DFT results

CuAlCl4 (P-42c) by HSE -> computed Eg (direct) 4.63 eV; vs lab value: optical gap = 4.3 eV (powder, diffuse reflectance edge)